First-principles data

When Sr2UNiO6 (Fm-3m) is calculated with HSE12s, the volume is 13.5 Å3/atom. When Cr2Pd3Pt5 (Pm) (FM spin arrangement) is calculated with r²SCAN, the volume is 14.9 Å3/atom. We ran r2SCAN+D3(BJ) on AgGaCl4 (P-1) (remark: doubtful) and found that its hole eff. mass (directional harmonic avg.) is 5.499 m_e. When Sn4S3Se (Amm2) is calculated with r2SCAN+rVV10, the volume is 24.6 Å3/atom. When Au2AgCu2Ga2 (C2/m) is calculated with PBEsol, the formation energy from the elements is -0.11 eV per atom. When Zn6S3SeTe2 (Cm) is calculated with PBEsol, the average distance from the Zn site to its 4 nearest neighbors is 2.449 Å. When Si4CSn3 (R3m) is calculated with PBEsol, the volume is 22.7 Å3/atom. When FePt6Au (I4/mmm) (on the lattice of FePt6Cu) is calculated with r²SCAN, the density of states within about 0.4 eV of the Fermi energy is 0.934 states/eV per atom and the largest local magnetic moment (spin contribution) is 3.474 μ_B. When Nb2Mo5W5 (P2/c) (+1% biaxial (001) strain at constant perpendicular cell length) is calculated with r2SCAN+SOC, the density of states within about 0.4 eV of the Fermi energy is 0.456 states/eV per atom. When In2Se5 (Cc) (-3% axial strain along [100] at fixed cross-section) is calculated with rev-vdW-DF2, the calculated E_gap is 0.90 eV. When Ba3FeRuO8 (R3m) is calculated with PET-OMat-S (machine-learned potential), the volume is 17.1 Å3/atom. When Ti8CdCu3 (C2/m) (+2.4% uniaxial strain along [001], other dimensions held) is calculated with r²SCAN, the density of states within about 0.4 eV of the Fermi energy is 0.828 states/eV per atom, the elastic strain energy is 4.864 meV/atom and the axial stress under uniaxial loading (tensile positive) is 4.281 GPa. When C10H8Cl2F2N2Pt (P-1) (at 0.5 GPa) is calculated with rVV10, the volume is 11.2 Å3/atom. Measurements on C10H8Cl2F2N2Pt (P-1) at ambient pressure find a volume of 11.95 Å³/atom (150 K, diffraction). When IrPtRh4Ni2Al8 (Imm2) (-4.5% uniaxial strain along [001], other dimensions held) is calculated with BLYP, the calculated E_gap is 0.00 eV. We ran MS2 on β-Nb2C (shear strain of +1.12% between the [11-20] and [1-100] directions) and found that its density of states within about 0.2 eV of the Fermi energy is 0.419 states/eV per atom. We ran AM05 on Sc4RhAg3 (P4/mmm) and found that its density of states within about 0.2 eV of the Fermi energy is 0.881 states/eV per atom. When C7H13Cl2N (P212121) is calculated with r2SCAN+D3(BJ)-ATM, the calculated E_gap is 5.38 eV. We ran WC on HfNi3Si4 (Pm) (-3% biaxial strain in the (010) plane) and found that its density of states within about 0.2 eV of the Fermi energy is 0.438 states/eV per atom. When NaHg2GaO4 (I-42m) is calculated with HSE06, the formation energy from the elements is -1.04 eV per atom. When MgZn4Se4Te (Imm2) (-3.6% equibiaxial strain in (001)) is calculated with r²SCAN (remark: doubtful), the hole eff. mass (directional harmonic avg.) is 0.493 m_e. When KTaO3 (Pm-3m) (+2% equibiaxial strain in (110)) is calculated with r²SCAN, the electron band mass is 0.44 m_e. In the lab, unstrained KTaO3 (perovskite, Pm-3m) shows an electron mass of 0.8 m_e (density-of-states, Seebeck coefficient). When Pu4BiAs3 (Pm-3m) is calculated with PET-OMat-S (machine-learned potential), the bulk modulus B_0 is 65 GPa. We ran LDA on HfFe5 (F-43m) (-2% equibiaxial strain in (001)) and found that its volume is 11.7 Å3/atom. When Ti2VAu (P4/mmm) is calculated with r²SCAN, the theoretical density is 9.021 g/cm³, the mean nearest-neighbor separation is 2.702 Å, the cell length a is 3.151 Å, the length of lattice vector c is 6.371 Å and the shortest Au nearest-neighbor distance is 2.819 Å. We ran PET-MAD-S 1.6 (machine-learned potential) on InB2NSb2 (P3m1) and found that its minimum optical phonon frequency ω_min at the Γ point (imaginary modes negative) is 63.76 cm^-1. When Ga2PAs (P-4m2) is calculated with r²SCAN, the minimum optical phonon frequency ω_min at the Γ point (imaginary modes negative) is 82.06 cm^-1. We ran WC on pyrite-type PbO2 (+1% biaxial (001) strain at constant perpendicular cell length) and found that its elastic strain energy is 2.394 meV/atom and its mean in-plane normal stress in the tension-positive convention is 2.868 GPa. We ran PBEsol+D3 on Cs4AuH3 (Fmmm) (Fmm2 site ordering) (remark: doubtful: it includes the strain energy of another functional's geometry) and found that its relative energy vs. Pmmm ordering is -0.060 meV/atom. We ran AM05 on FeGe2 (P4/mmm) (FM spin arrangement) and found that its magnetic moment is 0.05 μB per atom. When HfTiBr6 (P-31m) (+1.5% biaxial strain in the (11-20) plane) is calculated with r2SCAN+D3(BJ), the volume is 30.0 Å3/atom. We ran GW (G0W0 from r2SCAN) on MgCd6ZnS8 (P-42m) (at 4 GPa) and found that its calculated direct band gap is 2.817 eV. When thortveitite (Sc2Si2O7) (C2/m) (at 10 GPa) is calculated with HSE06, the calculated E_gap is 6.62 eV.